Formula	Symmetry	Case	Functional	Remark	Result	expt.
orthorhombic GePb3C3Sn	Pmm2	-	SevenNet-l3i5 (machine-learned potential)	-	volume per atom 21 Å3/atom	-
hexagonal Y3NTe3	P-62m	-	PBEsol	-	volume per atom 27 Å3/atom	-
2H-SiC	P63mc	started as wurtzite	PBE	-	energy per atom referenced to the R3m structure 3.29 meV per atom	-
LaCuOSe	P4/nmm	-1.5% biaxial strain in the (110) plane	PET-MAD-S 1.6 (machine-learned potential)	-	volume per atom 18 Å3/atom	unstrained LaCuOSe (P4/nmm): volume = 18.19 Å³/atom (diffraction)
monoclinic YScAlInN4	Cm	+2.4% [001] uniaxial strain, lateral dimensions fixed	r2SCAN	-	conduction-band effective mass 0.46 m_0	-
cubic Sc3TiN4	Pm-3m	fixed YSc3N4 cell	PBE	-	largest on-site spin moment 0.000 Bohr magnetons	-
BiSbTe3	-	2D sheet, biaxial in-plane strain ε = -1.5%	PBE+D3(BJ)	-	electron affinity (EA) 4.0 eV	-
orthorhombic SrPbPI	Pmm2	-	PBE+D3(BJ)	-	heat of formation -0.7 eV atom⁻¹	-
HfTa2NbO8	Imm2	+0.8% biaxial strain in the (100) plane	PBE	-	volume per atom 12 Å3/atom	-
monoclinic ordered Cd0.2Zn0.8O	Cm	-	PBEsol	doubtful: the gap is so narrow that the bands may be inverted	directionally averaged hole effective mass (harmonic mean) 0.183 m_0	-
trigonal RuWCN	P3m1	-	r2SCAN	-	density 12.65 g/cm³; nearest-neighbor distance averaged over all atoms 2.103 Å; cell parameter a 2.875 Å; c 11.40 Å; mean bond length between the W site and its 6 nearest neighbours 2.160 Å	-
hexagonal CaIn2	P63/mmc	biaxial ε_∥ = +1.5%, (10-10) plane	PBEsol	-	density of electronic states g(E) within roughly 0.2 eV on either side of the Fermi level 0.172 states/eV per atom; strain energy 2.951 meV per atom; avg. in-plane stress (+ = tension) 1.192 GPa	-